| Formula | Space group | System | Method | Remark | Result | measured |
|---|---|---|---|---|---|---|
| WMoSeTe3 | P3m1 | I_Te center (site 1 of 3), 1 in 12 | LDA | - | calculated max. energy gap near EF 0.418 eV; calculated HOMO-LUMO energy gap ΔEHL 0.000 eV | - |
| Sn3GeO8 | Immm | In_Sn center (site 2 of 2), 1 in 6 | PBEsol | - | calculated max. energy gap near EF 1.010 eV; calculated HOMO-LUMO energy gap ΔEHL 0.000 eV | - |
| LiNa2CuSe2 | P-6m2 | As substituting for Se (next to 3 Cu), 1 in 18 | PBEsol | - | calculated max. energy gap near EF 0.302 eV; calculated HOMO-LUMO energy gap ΔEHL 0.000 eV | - |
| orthorhombic LaTaO4 | - | - | PBE | - | calculated max. energy gap near EF 3.400 eV; calculated HOMO-LUMO energy gap ΔEHL 3.400 eV | - |
| AlBN2 | Cm | - | HSE06@PBE | - | calculated max. energy gap near EF 4.269 eV; calculated HOMO-LUMO energy gap ΔEHL 4.269 eV | - |
| GeSiO4 | Cmmm | N_O center (next to 2 Ge and 1 Si), 1 in 16 | r2SCAN | - | calculated max. energy gap near EF 2.297 eV; calculated HOMO-LUMO energy gap ΔEHL 1.521 eV | - |
| BPS4 | I222 | V_P (q = 0) center, under +2.4% of biaxial strain in the (001) plane, 36-atom cell | r2SCAN0 | doubtful | calculated max. energy gap near EF 1.626 eV | undoped BPS4 (alloy, Ibam): band gap 3.3 eV (UV-vis-NIR spectroscopy) |
| CdZn2Se3 | P3m1 | Bi_Se center (next to 4 Zn), 1 in 12 | PBE0 | - | calculated max. energy gap near EF 0.812 eV; calculated HOMO-LUMO energy gap ΔEHL 0.000 eV | - |
| Cu2O | R-3m | - | HSE06 | - | calculated max. energy gap near EF 2.586 eV; calculated HOMO-LUMO energy gap ΔEHL 2.586 eV | Cu2O (cuprite, Pn-3m): band gap 2.06 eV |
| GeSi2N4 | Pm | - | revPBE | - | calculated max. energy gap near EF 3.697 eV; calculated HOMO-LUMO energy gap ΔEHL 3.697 eV | - |
| Sc5AlN6 | P2/m | V_Sc (q = 0) center (site 2 of 3), 24-atom cell | PBEsol0 | doubtful: the moment doesn't fit the electron count, so bands are partly filled on this k-mesh | calculated max. energy gap near EF 0.877 eV; calculated HOMO-LUMO energy gap ΔEHL 0.000 eV; net spin magnetization integrated over the cell 1.5 μB; largest on-site spin moment 0.498 μB | - |
| Cd5HgS5Se | P31m | neutral Cd vacancy (next to 4 S), 36-atom cell | HSE06 | doubtful: the k-mesh, or the interpolation on it, may be too coarse | calculated max. energy gap near EF 1.527 eV | - |
| Sb2Te3 | - | free-standing 2D crystal, under -2% of biaxial strain in its plane | HSE03 | - | calculated max. energy gap near EF 0.973 eV; calculated HOMO-LUMO energy gap ΔEHL 0.973 eV | - |
| MgZn2O3 | P63mc | - | r2SCAN0 | - | calculated max. energy gap near EF 4.079 eV; calculated HOMO-LUMO energy gap ΔEHL 4.079 eV | MgZn2O3 (alloy, P63mc): band gap 3.99 eV (film, optical transmission) |
| Sc3C2F | P-3m1 | - | r2SCAN | - | calculated max. energy gap near EF 0.723 eV; calculated HOMO-LUMO energy gap ΔEHL 0.723 eV | - |
| BP | Imm2 | under -1.2% of biaxial strain in the (110) plane | HSEsol | - | calculated max. energy gap near EF 1.758 eV; calculated HOMO-LUMO energy gap ΔEHL 1.758 eV | unstrained BP (zinc blende, F-43m): band gap 1.97 eV (single crystal, 298 K, indirect, electroluminescence) |
| MoSe2 | - | free-standing 2D crystal | PBE0@PBE | - | calculated max. energy gap near EF 2.742 eV; calculated HOMO-LUMO energy gap ΔEHL 2.742 eV | - |
| ScIn2GaO6 | R3 | - | PBE | - | calculated max. energy gap near EF 2.476 eV; calculated HOMO-LUMO energy gap ΔEHL 2.476 eV | - |
| Mg2Pb3SnS6 | P3m1 | S_i (q = 0) center, 36-atom cell | HSE06 | - | calculated max. energy gap near EF 0.432 eV; calculated HOMO-LUMO energy gap ΔEHL 0.432 eV | - |
| WMoS3Se | P3m1 | Cr_Mo center, 1 in 4 | r2SCAN+rVV10 | doubtful | calculated max. energy gap near EF 0.394 eV; calculated HOMO-LUMO energy gap ΔEHL 0.394 eV | - |
| GaAl3B2N6 | Cm | - | HSE06@PBE | - | calculated max. energy gap near EF 5.408 eV; calculated HOMO-LUMO energy gap ΔEHL 5.408 eV | - |
| aktashite (Cu6Hg3As4S12) | - | Hg_As (q = 0) center (site 2 of 2), 25-atom cell | PBEsol | - | calculated max. energy gap near EF 0.283 eV; calculated HOMO-LUMO energy gap ΔEHL 0.000 eV | - |
| Co3Zn2O8 | P63mc | - | r2SCANh | - | calculated max. energy gap near EF 1.499 eV; calculated HOMO-LUMO energy gap ΔEHL 1.499 eV; largest on-site spin moment 0.760 μB | - |
| Be2Cd2HgTe5 | Cm | - | PBE0+D4 | - | calculated max. energy gap near EF 2.125 eV; calculated HOMO-LUMO energy gap ΔEHL 2.125 eV | - |